DFT results

## RbC8 (Fddd)
r²SCAN results
longitudinal sound speed: 8.99 km s⁻¹
transverse speed of sound: 5.42 km s⁻¹
Debye temp.: 354 K
experiment: Debye temperature 361.9 K (calorimetric, low-temperature calorimetry)

## LaCoGe3 (I4mm)
optB86b-vdW results
longitudinal sound speed: 4.85 km s⁻¹
transverse speed of sound: 2.75 km s⁻¹
Debye temp.: 344 K

## fluorite-type LuH2 (Fm-3m)
SCAN results
longitudinal sound speed: 4.50 km s⁻¹
transverse speed of sound: 2.65 km s⁻¹
Debye temp.: 399 K
experiment: Debye temperature 361 K

## lanthanum nickel dicarbide (Amm2)
r2SCAN+D3 results
longitudinal sound speed: 6.22 km s⁻¹
transverse speed of sound: 3.57 km s⁻¹
Debye temp.: 489 K
experiment: Debye temperature 450 K (orthorhombic Amm2, ceramic, calorimetric, specific heat)

## chalcopyrite cadmium germanium diarsenide
r2SCAN+D4 results
longitudinal sound speed: 4.35 km s⁻¹
transverse speed of sound: 2.37 km s⁻¹
Debye temp.: 267 K
experiment: longitudinal speed of sound 3.78 km/s, Debye temperature 240.9 K (chalcopyrite, calorimetric, extrapolated to 0 K)

## lead difluoride (Fm-3m)
SCAN results
longitudinal sound speed: 3.81 km s⁻¹
transverse speed of sound: 1.79 km s⁻¹
Debye temp.: 232 K
experiment: longitudinal speed of sound 3.431 km/s (fluorite, single crystal, 300 K, Hill average of single-crystal constants, ultrasonic pulse), transverse speed of sound 1.717 km/s (fluorite, single crystal, 300 K, Hill average of single-crystal constants, ultrasonic pulse), Debye temperature 230 K (fluorite, low-temperature limit)

## body-centered cubic potassium metal
rVV10 results
longitudinal sound speed: 2.49 km s⁻¹
transverse speed of sound: 1.14 km s⁻¹
Debye temp.: 86.5 K
experiment: longitudinal speed of sound 2600 m/s (bcc, 293 K), transverse speed of sound 1.22 km/s (293 K), Debye temperature 100 K (approximate value)

## CrB-type NbB (Cmcm)
MS2 results
longitudinal sound speed: 8.57 km s⁻¹
transverse speed of sound: 5.27 km s⁻¹
Debye temp.: 770 K
experiment: Debye temperature 566 K (0 K)

## LuCoC2 (Amm2)
r²SCAN results
longitudinal sound speed: 5.92 km s⁻¹
transverse speed of sound: 3.37 km s⁻¹
Debye temp.: 492 K
experiment: Debye temperature 444 K (orthorhombic CeNiC2-type, calorimetric, low temperature specific heat)

## C15 ZrZn2
optB86b-vdW results
longitudinal sound speed: 5.11 km s⁻¹
transverse speed of sound: 2.87 km s⁻¹
Debye temp.: 374 K
experiment: Debye temperature 327 K (cubic Laves, MgCu2 type, calorimetric, low-temperature heat capacity)

## SrAuSi3 (I4mm)
r²SCAN results
longitudinal sound speed: 4.90 km s⁻¹
transverse speed of sound: 2.71 km s⁻¹
Debye temp.: 333 K
experiment: Debye temperature 410 K (BaNiSn3 type, polycrystal, calorimetric, specific heat)

## hcp Dy (P63/mmc)
GGA-PBE results
longitudinal sound speed: 2.96 km s⁻¹
transverse speed of sound: 1.74 km s⁻¹
Debye temp.: 180 K
experiment: longitudinal speed of sound 2960 m/s (hcp, 293 K), transverse speed of sound 1720 m/s, or 1.72 km/s, Debye temperature 186 K (low-temperature value)

## RuIn3 (P42/mnm)
optB88-vdW results
longitudinal sound speed: 4.27 km s⁻¹
transverse speed of sound: 2.42 km s⁻¹
Debye temp.: 280 K
experiment: Debye temperature 258 K (single crystal, calorimetric, specific heat)

## orpiment (diarsenic trisulfide)
GGA-PBEsol results
longitudinal sound speed: 3.19 km s⁻¹
transverse speed of sound: 1.95 km s⁻¹
Debye temp.: 206 K
experiment: As2S3 (amorphous): longitudinal speed of sound 2.6 km/s (298 K), transverse speed of sound 1.49 km/s (290 K), Debye temperature 171 K (from elastic constants, sound velocities)

## KF (Fm-3m)
optB86b-vdW results
longitudinal sound speed: 4.77 km s⁻¹
transverse speed of sound: 2.68 km s⁻¹
Debye temp.: 326 K
experiment: longitudinal speed of sound 4.64 km/s (298 K), transverse speed of sound 2.587 km/s (298 K), Debye temperature 336 K (cubic)

## zinc-blende cadmium(II) sulfide (F-43m)
revPBE results
longitudinal sound speed: 4.01 km s⁻¹
transverse speed of sound: 1.98 km s⁻¹
Debye temp.: 218 K
experiment: CdS (P63mc): longitudinal speed of sound 4.5 km/s (single crystal, 300 K, piezoelectrically active mode); CdS (hexagonal, point group 6mm, P63mc): transverse speed of sound 1800 m/s, or 1.8 km/s (single crystal, shear mode); CdS (wurtzite, P63mc): Debye temperature 219.32 K (from elastic constants)